Calculated properties

Crystal & Symmetry & expt. & Theory & Result \\
\hline
NaCa2NpO6 (sodium calcium neptunium oxide) & No. 146 & - & DFT (r2SCAN) & calculated E_g (direct) 1.53 eV; calculated band gap with SOC 1.19 eV \\
inverse perovskite Ba3SiO & - & band gap = 0.62 eV (orthorhombic inverse perovskite, ceramic, 300 K, diffuse reflectance) & hybrid DFT (HSE06) & calculated E_g (direct) 0.60 eV; calculated band gap with SOC 0.59 eV \\
LiSr2Nb3O10 (lithium strontium niobium oxide) & No. 5 & - & hybrid DFT (HSE06) & calculated E_g (direct) 3.42 eV; calculated band gap with SOC 2.96 eV \\
KBeInCl4 (potassium beryllium indium chloride) & No. 11 & - & hybrid DFT (HSE06) & calculated E_g (direct) 4.90 eV; calculated band gap with SOC 4.74 eV \\
CoSc7Cl12 (cobalt scandium chloride) & No. 148 & - & hybrid DFT (HSE06) & calculated E_g (direct) 0.67 eV; calculated band gap with SOC 0.65 eV; calculated min. direct gap (incl. SOC) 0.67 eV \\
VCrCoSi & F-43m & - & hybrid DFT (HSE06) & calculated E_g (direct) 1.40 eV; calculated band gap with SOC 0.95 eV; calculated min. direct gap (incl. SOC) 1.39 eV \\
FrAg3S2 (francium silver sulfide) & No. 164 & - & hybrid DFT (HSE06) & calculated E_g (direct) 3.26 eV; calculated band gap with SOC 2.87 eV; calculated min. direct gap (incl. SOC) 3.23 eV \\
Nb3WSe8 (niobium tungsten selenide) & No. 8 & - & hybrid DFT (HSE06) & calculated E_g (direct) 0.48 eV \\
CaReF6 (calcium rhenium fluoride) & No. 148 & - & hybrid DFT (HSE06) & calculated E_g (direct) 4.25 eV \\
C36H34N2 & No. 2 & - & hybrid DFT (HSE06) & calculated E_g (direct) 2.91 eV; calculated band gap with SOC 2.87 eV \\
CsCuBe2F8 (cesium copper beryllium fluoride) & No. 148 & - & hybrid DFT (HSE06) & calculated E_g (direct) 3.25 eV \\
K4WO5 & P-1 & - & hybrid DFT (HSE06) & calculated E_g (direct) 4.96 eV; calculated band gap with SOC 4.94 eV; calculated min. direct gap (incl. SOC) 4.96 eV \\
TlBe2WF8 (thallium beryllium tungsten fluoride) & No. 148 & - & hybrid DFT (HSE06) & calculated E_g (direct) 3.57 eV \\
RhTe6Br3 & No. 167 & - & hybrid DFT (HSE06) & calculated E_g (direct) 1.90 eV; calculated band gap with SOC 1.37 eV; calculated min. direct gap (incl. SOC) 1.50 eV \\
C12H18N6O & C2/c & - & hybrid DFT (HSE06) & calculated E_g (direct) 4.00 eV; calculated band gap with SOC 3.94 eV \\
CrSbO4 & No. 14 & - & hybrid DFT (HSE06) & calculated E_g (direct) 3.98 eV; calculated band gap with SOC 3.66 eV \\
TlH2AsO4 & No. 122 & - & hybrid DFT (HSE06) & calculated E_g (direct) 5.59 eV; calculated band gap with SOC 5.28 eV; calculated min. direct gap (incl. SOC) 5.41 eV \\
SrMgCdBr6 (strontium magnesium cadmium bromide) & No. 163 & - & hybrid DFT (HSE06) & calculated E_g (direct) 4.69 eV; calculated band gap with SOC 4.54 eV; calculated min. direct gap (incl. SOC) 4.54 eV \\
NbCaSi2O7 & No. 5 & - & DFT (r2SCAN) & calculated E_g (direct) 0.94 eV \\
C14H17NO & P-1 & - & hybrid DFT (HSE06) & calculated E_g (direct) 3.98 eV; calculated band gap with SOC 3.97 eV \\
BaLu2Si3O10 & P21/m & - & hybrid DFT (HSE06) & calculated E_g (direct) 6.58 eV; calculated band gap with SOC 6.54 eV \\
Ge2ON2 & No. 36 & - & GW (G0W0@r2SCAN) & calculated E_g (direct) 5.18 eV; quasiparticle residue at the top of the valence band 0.79; quasiparticle renormalization factor Z at the CBM 0.83; calculated band gap with SOC 5.03 eV; calculated min. direct gap (incl. SOC) 5.18 eV \\
KCu2TcBr8 & P-1 & - & r2SCAN+rVV10 & calculated E_g (direct) 0.35 eV \\
CeAgF5 (cerium silver fluoride) & No. 15 & - & hybrid DFT (HSE06) & calculated E_g (direct) 2.44 eV; calculated band gap with SOC 2.27 eV; calculated min. direct gap (incl. SOC) 2.27 eV \\